Calculations on the (10-10) surface of CeRhPb (P-62m) (6.5 Å film) with DFT (PBEsol) yield a net magnetization of 0.2 μB per atom.
With HSEsol, we obtain for Heusler MnCo2Ge an electronic density of states near the Fermi level (within about 0.4 eV) of 0.363 states/eV per atom, a spin polarization near EF of -6.60 % and a max. atomic spin moment ms of 3.556 μ_B. As measured, it has an ordered moment of 3.25 μB (for Mn, XMCD).
With DFT (r2SCAN), we obtain for Zr8C4N (R-3m, no. 166) (remark: doubtful: the average over energy may be far from the value at the Fermi level itself, and can even change the other way) an electronic density of states near the Fermi level (within about 0.4 eV) of 0.362 states/eV per atom.
Calculations on Mg2Pt5As2 (magnesium platinum arsenide) (P4/mmm, no. 123) with LAK (remark: doubtful: it relaxed to a cell whose proportions differ from the given one's by over 8%) yield an electronic density of states near the Fermi level (within about 0.4 eV) of 0.351 states/eV per atom.
Calculations on Sn substituting for Pb in Na2Pb2S3 (P-1) (1 in 10) with PET-MAD-S 1.6 (machine-learned potential) yield a substitution energy of 0.5 eV.
With PBEsol+DMFT, we obtain for CrRh6Sn (P4/mmm) a largest lasting magnetic moment of any d shell in the paramagnetic regime of 1.168 μ_B and a maximum short-time (τ = 0) d-shell moment of 2.423 μ_B.
Calculations on Sc6Ru5Ge (scandium ruthenium germanide) (Immm, no. 71) with DFT (PBEsol) yield a Debye temperature from elastic constants of 397.4 K.
With DFT (r2SCAN), we obtain for the (10-10) surface of Sc-Ir-Ga compound Sc3IrGa5 (P-62m, no. 189) (thickness t = 22.8 Å) a vacuum work function of 3.7 eV.
With HSEsol, we obtain for the (001) surface of Ta-Ni-Cu compound TaNi6Cu5 (P2/m, no. 10) (thickness t = 18.4 Å) an electronic density of states near the Fermi level (within about 0.2 eV) of 0.309 states/eV per atom.
With DFT (PBEsol), we obtain for a (001) surface slab of Fe-Co-Ni compound FeCo6Ni2 (with a thickness of about 10 Å, orientation given in the ordered crystal's own axes) a net magnetization of 1.5 μB per atom.
With HSE12s, we obtain for the (110) surface of Co-Fe compound CoFe (Pm-3m, no. 221) (thickness t = 9.9 Å) a net magnetization of 2.5 μB per atom.
Calculations on the (100) surface of NiCu2Si (I-4m2) (5.4 Å film) with DFT (r2SCAN) (remark: doubtful) yield an electronic density of states near the Fermi level (within about 0.2 eV) of 0.501 states/eV per atom.
Calculations on the Fe-Zn-Al-Ga compound FeZn2Al4Ga2 (Amm2, no. 38) with DFT (PBEsol) yield an electronic density of states near the Fermi level (within about 0.4 eV) of 0.457 states/eV per atom.
Calculations on a (010) surface slab of Pd-Au-Zn compound Pd6AuZn2 (~11 Å slab cut parallel to {001} of the tetragonal parent structure, with Pt occupying the outermost Pd sites) with DFT (PBEsol) yield a vacuum work function of 5.7 eV.
With MVS, we obtain for the (100) surface of Sr-Mg-Pt-Ga compound SrMg2PtGa (I4mm, no. 107) (thickness t = 4.4 Å) a vacuum work function of 2.7 eV.
With PBEsol+DMFT, we obtain for a neutral Mo vacancy in Mo3Co2N (P4132) (24-atom cell) a largest lasting magnetic moment of any d shell in the paramagnetic regime of 0.664 μ_B and a maximum short-time (τ = 0) d-shell moment of 1.782 μ_B.
Calculations on Rh substituting for Cu in T′-La2CuO4 (I4/mmm) (1 in 5) with hybrid DFT (HSE06) (remark: doubtful: the cells may be in different spin or electronic states, so their differences needn't come from the stated change) yield an electronic density of states near the Fermi level (within about 0.4 eV) of 0.040 states/eV per atom and a net spin magnetic moment per cell of 5 μ_B.
Calculations on the (10-10) surface of Pd-Ag-Zn compound Pd2AgZn6 (P-62m, no. 189) (thickness t = 6.4 Å) with r2SCAN+SOC (remark: doubtful: it includes the strain energy of another functional's geometry) yield a surface energy σ of 1.2 J m⁻².
Calculations on the (10-10) surface of Li2NbF6 (lithium niobium fluoride) (P-31m, no. 162) (thickness t = 17.1 Å) with hybrid DFT (HSE06) yield an electronic density of states near the Fermi level (within about 0.2 eV) of 0.553 states/eV per atom.
With DFT (r2SCAN), we obtain for Lu incorporated on the Sc sublattice in ScAgZrSe4 (scandium silver zirconium selenide) (Imma, no. 74) (substituted fraction x = 1/4) a calculated largest Eg near the Fermi energy of 0.529 eV and a calculated HOMO-LUMO gap of 0.529 eV.
Calculations on FePt3Au2 (C2/m) with SevenNet-l3i5 (machine-learned potential) yield a polycrystalline shear modulus in the Voigt-Reuss-Hill approximation of 45.82 GPa, a polycrystalline Young's modulus (Hill) of 127.6 GPa, a highest zone-center phonon frequency of the computed cell of 183.0 cm⁻¹, a Poisson's ratio (Voigt–Reuss–Hill average) of 0.393, an aggregate compressional wave velocity VP of 3.770 km s⁻¹ and a speed of sound (shear waves, polycrystal) of 1.586 km s⁻¹.
Calculations on the Mn-Fe-Ni compound Mn2FeNi (I-4m2, no. 119) with SOGGA (remark: doubtful: it includes the strain energy of another functional's geometry) yield an E_f of 0.0 eV per atom.
With DFT (PBEsol), we obtain for the (11-20) surface of Ir-Co-Ni compound IrCo2Ni (P-6m2, no. 187) (thickness t = 6.5 Å) a vacuum work function of 4.7 eV.
With r2SCAN+SOC, we obtain for the (010) surface of Y-Rh-Cu compound Y6Rh5Cu (Cmmm, no. 65) (thickness t = 21.5 Å) a vacuum work function of 3.4 eV.
Calculations on Ca2PbSnO6 (calcium lead tin oxide) (P2_1/c, no. 14) with DFT (PBEsol) (remark: without LO-TO splitting) yield a top zone-centre optical mode of 637 cm⁻¹.
Calculations on a neutral Ag interstitial in Pd-Ag compound PdAg15 (P-6m2, no. 187) (32-atom simulation cell, Ag-rich chemical potentials) with rMS-RPBEl (remark: doubtful: it includes the strain energy of another functional's geometry) yield an energy of formation of 3.5 eV.
With hybrid DFT (HSE06), we obtain for Rb2ZrBr6 (rubidium zirconium bromide) (Fm-3m, no. 225) a calculated electronic band gap of 3.9 eV.
Calculations on neutral O at an interstitial site in Ta-W-Mo compound Ta5WMo6 (Immm, no. 71) (cell size N_atoms = 24) with DFT (r2SCAN) yield an electronic density of states near the Fermi level (within about 0.4 eV) of 0.516 states/eV per atom.
Calculations on a neutral Nb interstitial in BaNb5O8 (barium niobium oxide) (P4/m, no. 83) (cell size N_atoms = 28) with r2SCAN+D3(BJ)-ATM yield an electronic density of states near the Fermi level (within about 0.4 eV) of 0.237 states/eV per atom.
With DFT (r2SCAN), we obtain for a (11-20) film of SrAu2AgAl2 (about 9 Å thick, with Cd for the outermost Ag) (remark: doubtful) a vacuum work function of 3.9 eV.
With DFT (r2SCAN), we obtain for the (100) surface of CdHg2S3 (cadmium mercury sulfide) (Imm2, no. 44) (thickness t = 4.1 Å) an EA of 4.1 eV.
Calculations on the (110) surface of Y5CuTe4 (yttrium copper telluride) (I4/m, no. 87) (thickness t = 20.1 Å) with r2SCAN+SOC yield a vacuum work function of 3.4 eV.